Computed values

SCAN predicts that cubic CV has a cell volume per atom of 8.9 Å³ per atom. In experiments on it, the volume is 9.14 Å³/atom (diffraction). LDA gives cubic K2Te (Fm-3m) a cell volume per atom of 41.0 Å³ per atom. As measured, it has a volume of 45.15 Å³/atom (diffraction). PET-OMat-S (machine-learned potential) predicts that tetragonal Ge5N8Si (I-4) has a cell volume per atom of 11.3 Å³ per atom. SCAN predicts that rock-salt SrSe (Fm-3m) (at 8 GPa) has a cell volume per atom of 26.9 Å³ per atom. In experiments on SrSe (Fm-3m) at ambient pressure, the volume is 30.23 Å³/atom (diffraction).